Ga2 Sb1 Te1 in P-3m1 by r2SCAN+rVV10 -> volume 30 Å³ per atom
Ba1 Cu2 O4 in C2/m by r2SCAN+U, quasi-harmonic to first order -> mean linear thermal expansion at 300 K by r2SCAN+U 11.6 10⁻⁶/K, mean Grüneisen parameter at 300 K by r2SCAN+U 0.91, thermal pressure coefficient at 300 K by r2SCAN+U 1.84 MPa/K, thermal expansion along a at 300 K by r2SCAN+U 20.1 10⁻⁶/K, thermal expansion along b at 300 K by r2SCAN+U 0.5 10⁻⁶/K, thermal expansion along c at 300 K by r2SCAN+U 15.5 10⁻⁶/K
Bi4Ti3O12 in I-43d by r2SCAN -> volume 17 Å³ per atom [observed: Bi4Ti3O12 (Fmmm): volume = 12.97 Å³/atom (diffraction)]
rhombohedral perovskite BiAlO3 by r2SCANh -> net magnetic moment 0.0 μB per atom
As2 Cd1 in Pna21 by HSE06 -> calculated least direct gap 1.61 eV
C3 Mo1 V2 in P63/mmc by r2SCAN -> shear modulus 247 GPa, Young's modulus 594 GPa
B1 Dy1 Ni4 in P6/mmm, (10-10) surface, NSP calculation by r2SCAN -> surface energy 2.2 J/m²
Ag2 Cu1 S4 Ta1 in P-42m, temperature: 300 by Boltzmann equation in PET-MAD, on a structure that the potential relaxed and DFT didn't -> share of the lattice thermal conductivity that is tunnelling between modes at 300 K by the Boltzmann equation in a learned potential 8.41 %, share of the heat-carrying phonons' scattering that is by four-phonon collisions at 300 K by the Boltzmann equation in a learned potential 33.2 %, free path beyond which half of the heat is carried at 300 K by the Boltzmann equation in a learned potential 34.9 nm, lattice thermal conductivity along a at 300 K by the Boltzmann equation in a learned potential 1.33 W/(m K), lattice thermal conductivity along b at 300 K by the Boltzmann equation in a learned potential 1.33 W/(m K), lattice thermal conductivity along c at 300 K by the Boltzmann equation in a learned potential 1.59 W/(m K)